Task: estimate the revPBE result for the (001) surface of rock-salt tantalum monocarbide (Fm-3m, no. 225) (11.1 Å thin film).
Answer: mean density of states in a window of roughly ±0.2 eV centred on E_F 0.315 states/eV per atom

Q: What does GGA-PBE give for L12 Fe₃Ge?
A: The mean density of states in a window of roughly ±0.2 eV centred on E_F is 0.731 states/eV per atom, the Fermi velocity averaged over the Fermi surface is 2.570 10⁵ m/s, the DOS spin polarization near E_F is -53.67 % and the highest spin moment of any atom is 2.193 μ_B.
Experimentally, it has an ordered moment of 2.2 μB (for Fe, magnetization and Mossbauer spectroscopy).

Q: What does WC give for SnSi4C3Ge2 (R3m)?
A: The mean density of states in a window of roughly ±0.2 eV centred on E_F is 0.127 states/eV per atom.

Task: estimate the rVV10 result for the (100) surface of NiPtSi₂ (Pmn2₁, no. 31) (3.5 Å thin film) (remark: doubtful).
Answer: mean density of states in a window of roughly ±0.2 eV centred on E_F 0.628 states/eV per atom

Q: What does GGA-PBEsol give for the (10-10) surface of ordered Ga₀.₅Al₀.₅ (R-3m, no. 166) (5.0 Å thin film) (remark: doubtful)?
A: The mean density of states in a window of roughly ±0.2 eV centred on E_F is 0.396 states/eV per atom.

Task: estimate the GGA-PBEsol result for the (11-20) surface of V₂CO (R-3m, no. 166) (8.8 Å thin film).
Answer: mean density of states in a window of roughly ±0.2 eV centred on E_F 0.653 states/eV per atom

Q: What does GGA-PBEsol give for a thin (001)-oriented layer of ordered Ga₀.₂Al₀.₈ (approx. thickness: 12 Å, orientation: {311} (parent cubic basis)) (remark: doubtful)?
A: The mean density of states in a window of roughly ±0.2 eV centred on E_F is 0.334 states/eV per atom.

Task: estimate the DFT-LDA result for Ru₂VTa (P4/mmm, no. 123).
Answer: mean density of states in a window of roughly ±0.2 eV centred on E_F 0.978 states/eV per atom and Fermi velocity averaged over the Fermi surface 3.454 10⁵ m/s

Task: estimate the DFT-LDA result for alpha-iron.
Answer: mean density of states in a window of roughly ±0.2 eV centred on E_F 0.984 states/eV per atom, Fermi velocity averaged over the Fermi surface 4.140 10⁵ m/s, DOS spin polarization near E_F 40.72 % and highest spin moment of any atom 2.049 μ_B
When it is measured, the ordered moment is 2.22 μB (bcc, for Fe, polarised neutron diffraction).

Task: estimate the DFT-LDA result for the (001) surface of rock-salt HfN (Fm-3m) (8.9 Å film).
Answer: mean density of states in a window of roughly ±0.2 eV centred on E_F 0.447 states/eV per atom

Q: What does GGA-PBEsol give for the (10-10) surface of alpha-Ta2C (P-3m1) (10.7 Å film)?
A: The mean density of states in a window of roughly ±0.2 eV centred on E_F is 0.687 states/eV per atom.

Q: What does DFT-LDA give for PbGaY (P-62m, no. 189) (remark: doubtful)?
A: The mean density of states in a window of roughly ±0.2 eV centred on E_F is 0.521 states/eV per atom.

Q: What does GGA-PBEsol give for Sn₂Cu₂La (P4/nmm, no. 129) (remark: doubtful)?
A: The mean density of states in a window of roughly ±0.2 eV centred on E_F is 0.336 states/eV per atom.

Task: estimate the GGA-PBEsol result for the (110) surface of bcc niobium metal (14.0 Å thin film).
Answer: mean density of states in a window of roughly ±0.2 eV centred on E_F 1.431 states/eV per atom

Q: What does RPBE give for the (100) surface of Al₄Sr (I4/mmm, no. 139) (4.5 Å thin film) (remark: doubtful)?
A: The mean density of states in a window of roughly ±0.2 eV centred on E_F is 0.601 states/eV per atom.

Task: estimate the DFT-LDA result for the (001) surface of FeAgAs (P4/nmm, no. 129) (12.2 Å thin film) (remark: doubtful).
Answer: mean density of states in a window of roughly ±0.2 eV centred on E_F 0.477 states/eV per atom